DFT results

1. zircon-type LuO4V (space group I4_1/amd, no. 141), on the r2SCAN structure: PBE0 computed lowest direct bandgap 5.24 eV [observed: band gap 3.87 eV (luminescence excitation spectra)]
2. half-Heusler HfNiSn: r2SCANh G_iso 89.9 GPa, effective isotropic Young modulus Y 223 GPa, isotropic Poisson ratio ν 0.239, C11 273 GPa, C12 76.4 GPa, C13 76.4 GPa [observed: shear modulus 65.9 GPa (half-Heusler, isotropic polycrystal, printed as c44, RUS), Young's modulus 161.1 GPa (half-Heusler, polycrystal, RUS), Poisson's ratio 0.223 (half-Heusler, polycrystal, hot-pressed)]
3. L12 Ni3Si: PBE+D3 heat of formation -0.53 eV atom⁻¹ [observed: formation enthalpy -35.5 kcal/mol (298 K)]
4. copper indium telluride CuInTe2 (space group I-42d, no. 122): HSEsol heat of formation -0.40 eV atom⁻¹ [observed: formation enthalpy -107.1 kJ/mol]
5. Ti2GeC MAX phase (space group P63/mmc): PBE+D3 heat of formation -0.88 eV atom⁻¹
6. cubic Cl3MnTl: BEEF-vdW average volume per atom 26.8 Å3/atom
7. ilmenite-type MgO3Si: LDA lattice parameter a 4.701 Å, c-axis lattice parameter 13.427 Å [observed: a = 4.736, c = 13.55 Å (akimotoite (ilmenite type), 298 K)]
8. Fe2P (space group P-62m): HSEsol μ_spin(Fe) 2.98 μB [observed: ordered moment 1.7 μB (single crystal, for Fe, 77 K, polarized neutron diffraction at liquid-nitrogen temperature)]
9. Th3P4-type Nd3Te4: LDA heat of formation -1.48 eV atom⁻¹
10. cubic ClNaO3: PBE+D3 lattice parameter a 6.585 Å [observed: a = 6.58 Å (G0_1 (ClNaO3 type), diffraction)]
11. Zr-Al compound Zr3Al (space group Pm-3m, no. 221): LAK average volume per atom 22.1 Å3/atom [observed: volume 21.18 Å³/atom (diffraction)]
12. monoclinic CuF2 (space group P2_1/c, no. 14): vdW-DF2 lattice parameter a 3.467 Å, lattice parameter b 4.674 Å, c-axis lattice parameter 5.445 Å, interaxial angle β 120.10 ° [observed: a = 3.294, b = 4.568, c = 5.358 Å (4.2 K, neutron powder diffraction, on the paper's own axes)]
13. Y-Au compound YAu2 (space group I4/mmm, no. 139): HSE06 average volume per atom 20.9 Å3/atom
14. green phase BaCuO5Sm2: revPBE average volume per atom 15.2 Å3/atom [observed: volume 14.42 Å³/atom (diffraction)]
15. CuGeLa3Se7 (space group P6_3, no. 173): optB88-vdW average volume per atom 25.9 Å3/atom [observed: volume 25.46 Å³/atom (diffraction)]
16. GdFeO3-type BaS3Zr, on the r2SCAN+rVV10 structure: DD-RSH-CAM with spin-orbit coupling computed lowest direct bandgap 1.94 eV [observed: band gap 1.92 eV (single crystal, 295 K, band-to-band photoluminescence)]
17. kyawthuite (BiO4Sb): r2SCANh computed lowest direct bandgap 4.36 eV
18. Os (space group P63/mmc): OFR2 C33 880 GPa, C44 267 GPa, C66 270 GPa [observed: C33 819.9 GPa (single crystal, 300 K), C44 259.2 GPa (single crystal, 300 K), C66 268 GPa (single crystal)]
19. Sr2Bi2O5 (space group Pnma): revPBE+D3 average volume per atom 18.9 Å3/atom
20. cubic BaTiO3 (space group Pm-3m): PET-MAD (a learned potential that was trained on r2SCAN), at its own relaxed structure and not DFT's average volume per atom 12.7 Å3/atom [observed: volume 13.61 Å³/atom (diffraction)]
21. monoclinic double perovskite NbO6Sr2Y: revPBE+D3 static dielectric constant κ 33.6 [observed: static permittivity 32 (ceramic, microwave frequency)]
22. orthorhombic FeO3Y (space group Pnma, no. 62): HSE06 static dielectric constant κ 26.4
23. sillenite-type Bi12GeO20: GGA-PBEsol C33 124 GPa, C44 26.7 GPa, C66 26.7 GPa [observed: C44 25.5 GPa (single crystal, constant electric field)]
24. uranium ruthenium silicide URu2Si2 (space group I4/mmm, no. 139): r2SCAN+D3 lattice parameter a 4.146 Å, c-axis lattice parameter 9.499 Å [observed: a = 4.196, c = 9.745 Å (diffraction)]
25. AlB2-type B2Nb (space group P6/mmm, no. 191): r2SCAN+D3 average volume per atom 9.1 Å3/atom
26. post-perovskite CaO3Pt: MS2 bulk elastic modulus 165 GPa
27. Ba3Er2P4S16 (space group Pbcn): BLYP lattice parameter a 19.958 Å, lattice parameter b 10.662 Å, c-axis lattice parameter 13.024 Å [observed: a = 19.078, b = 10.241, c = 12.568 Å (293 K, diffraction, on the paper's own axes)]
28. α-IrV: BLYP μ_spin(V) 0.00 μB
29. thallium cadmium tin selenide Tl2CdSnSe4 (space group I-42m, no. 121): AM05 average volume per atom 27.9 Å3/atom
30. Cr3Si-type Mo3Si: BLYP heat of formation -0.15 eV atom⁻¹ [observed: formation enthalpy -125.2 kJ/mol (298 K, combustion calorimetry)]
31. chalcopyrite CuGaS2: vdW-DF3-opt2 C33 111 GPa, C44 49.1 GPa, C66 49.3 GPa
32. ClNbO8Pb2Se2 (space group P2_1, no. 4), on the r2SCAN structure: G0W0 from HSE06 computed lowest direct bandgap 4.81 eV